Compound  Space group  Case  Theory  Remark  Result  expt.
CrPt₇  I4/mmm  uniaxial strain ε = +1.5% along [001]  r2SCAN  doubtful  total magnetic moment per atom 0.40 μ_B/atom  -
Ag2CrO2  P-3m1  spins parallel  PBEsol  -  total magnetic moment per atom 0.53 μ_B/atom  -
Cr2As  Fm-3m  -  PET-OMat-S (machine-learned potential)  not the ground state  bulk modulus B 118 GPa  -
C₂₀H₈F₂Mn₂O₈S₂  P-1  -  r2SCAN+rVV10  -  enthalpy of formation -0.47 eV per atom  -
Ir5Ru7  P3m1  -  PBEsol  -  N(E) within ~0.4 eV of E_F 0.856 states/eV per atom  -
VSnS₂Se₂  Pm  -  rev-vdW-DF2  -  shortest bond length from Se to its first coordination sphere 2.413 Å; longest Se bond length in the first coordination shell 2.678 Å  -
In₉SnBi₂  P4/mmm  (001) biaxial strain, ε = +0.5%  LDA  -  N(E) within ~0.4 eV of E_F 0.500 states/eV per atom  -
HfPd₉Si₂  P4/mmm  -  PBEsol  -  N(E) within ~0.4 eV of E_F 0.377 states/eV per atom; shear modulus (VRH average) 79.21 GPa; VRH Young's modulus 210.6 GPa; elastic stiffness constant C11 279.0 GPa; elastic stiffness constant C12 172.1 GPa; elastic stiffness constant C13 166.4 GPa  -
LuNb₂Al₄  I4/mmm  (001) biaxial strain, ε_∥ = +3%, ε_⊥ = 0  r2SCAN  -  N(E) within ~0.2 eV of E_F 0.467 states/eV per atom; E_strained − E_unstrained 29.37 meV/atom; average in-plane stress (σ_xx + σ_yy)/2 (tensile > 0) 7.998 GPa  -
elpasolite Cs₂KGaF₆  -  uniaxial strain ε = +3% along [001]  LAK  -  computed smallest direct gap 6.978 eV  -
C₄H₁₂CdI₂N₄S₄  Fdd2  -  rVV10  -  mass density 2.462 g/cm³; nearest-neighbor distance averaged over all atoms 1.326 Å; a 13.59 Å; length of lattice vector b 29.00 Å; cell parameter along the c axis 8.359 Å; mean radius of the first coordination shell around the sulfur site 1.677 Å  -
C₄H₅N₃Se  P-1  P = 1.5 GPa  HSE06+D3  doubtful: the cell isn't fully relaxed  computed smallest direct gap 4.535 eV  -
Pt₂CoPdNi₄Si₄  Amm2  (001) biaxial strain, ε_∥ = +1%, ε_⊥ = 0  PET-OMat-S (machine-learned potential)  -  E_strained − E_unstrained 3.197 meV/atom; average in-plane stress (σ_xx + σ_yy)/2 (tensile > 0) 3.998 GPa  -
Cs₂BaSrTe₂F₂  P4mm  P = 4.5 GPa  GW (G0W0 from HSE06)  -  computed bandgap 2.60 eV  -
CoNi₄Al₅  P3m1  (0001) biaxial strain, ε = -2.4%  r2SCAN  -  N(E) within ~0.2 eV of E_F 0.576 states/eV per atom; spin polarisation in the vicinity of the Fermi level -23.91 %; largest local magnetic moment (spin contribution) 1.487 μB  -
C₈O₄Se₂  Pnnm  P = 1 GPa  r2SCAN+D3(BJ)  -  volume per atom 13.9 Å^3/atom  C8O4Se2 (Pnnm) at ambient pressure: volume 15.39 Å³/atom (diffraction)